Computed values

Crystal & Symmetry & System & Theory & Remark & Highest phonon wavenumber at q = 0 (without LO–TO splitting) [cm-1] & experiment \\
\hline
LiAsO2 & P4mm & - & rev-vdW-DF2 & without LO-TO splitting & 594 & - \\
AgCo & No. 187 & - & MACE-MPA-0 (machine-learned potential) & without LO-TO splitting & 189 & - \\
CsLiH4SO5 & No. 8 & ε_biax = +3% in the (001) plane & DFT-PBE & without LO-TO splitting & 3280 & - \\
TaNbRu2 & No. 123 & - & DFT-PBE & without LO-TO splitting & 199 & - \\
1T-titanium ditelluride & No. 164 & (0001) biaxial strain, ε_∥ = +3%, ε_⊥ = 0 & PBE+D3(BJ) & without LO-TO splitting & 263 & - \\
SnGeTe2 & No. 123 & - & DFT-PBEsol & without LO-TO splitting & 105 & - \\
In3AlS4 & No. 121 & - & PET-OMat-S (machine-learned potential) & without LO-TO splitting & 417 & - \\
TiNb2CN2 & No. 164 & - & MACE-MPA-0 (machine-learned potential) & without LO-TO splitting & 506 & - \\
RuAl2 & P-3m1 & on the lattice of CoAl2 & DFT-PBE & doubtful: differences from other cells or methods may come from unequal k-meshes, smearings or other settings; without LO-TO splitting & 410 & - \\
silicon & No. 12 & (001) biaxial strain, ε_∥ = +1.6%, ε_⊥ = 0 & DFT-r2SCAN & without LO-TO splitting & 529 & unstrained Si (diamond, Fd-3m): highest zone-centre phonon 520.2 cm⁻¹ (single crystal, 298 K, Raman scattering) \\
W2Nb2Se7Te & No. 156 & - & GFN1-xTB (tight binding) & without LO-TO splitting & 297 & - \\
MnFeNi6 & No. 123 & - & MEAM (force field) & without LO-TO splitting & 309 & - \\
half-Heusler HfNiSi & - & - & DFT-r2SCAN & without LO-TO splitting & 308 & - \\
MoSeTe & No. 160 & ε_biax = +1.2% in the (0001) plane & DFT (LDA) & without LO-TO splitting & 318 & - \\
Sn2SSe & No. 25 & uniaxial strain ∥ [010]: -1.5%, transverse dimensions constant & PET-OMat-S (machine-learned potential) & without LO-TO splitting & 133 & - \\
ε-FeSi & P213 & -1% uniaxial strain along [001] & DFT-PBE & without LO-TO splitting & 471 & unstrained FeSi (cubic, P213): highest zone-centre phonon 466 cm⁻¹ (single crystal, 20 K, infrared reflectivity with Kramers-Kronig analysis) \\